## AlGeSe (P-3m1, trigonal)
HSE06 results
calculated band gap: 1.1 eV

## GeCl2 (Pnma)
rev-vdW-DF2 results
cell volume per atom: 25 Å3/atom

## potassium beryllium manganese sulfide K4BeMnS4 (P42/mmc, tetragonal)
r2SCAN results
net magnetic moment μ: 0.0 μ_B/atom

## ordered Cs0.5K0.5F (Fd-3m, cubic)
r2SCAN+rVV10 results
cell volume per atom: 22 Å3/atom

## barium nitride Ba3N (P63/mcm, hexagonal)
r2SCAN+rVV10 results
mass density: 3.96 g/cm3
cohesive energy Ec: 3.35 eV atom⁻¹

## zirconium cobalt boride ZrCo3B2 (P6/mmm, hexagonal), spin polarization neglected
r2SCAN results
mass density: 7.90 g/cm3
cohesive energy Ec: 5.85 eV atom⁻¹
electronic density of states at the Fermi level N(EF): 0.45 per eV per atom

## barium cadmium phosphide BaCd2P2 (Pnma, orthorhombic)
HSE06 results
calculated Eg^dir: 1.25 eV
experimental value: BaCd2P2 (P-3m1): band gap = 1.46 eV (powder, photoluminescence)

## rubidium manganese chromium selenide RbMnCrSe2 (I-4m2, tetragonal)
HSE06 results
calculated band gap: 1.1 eV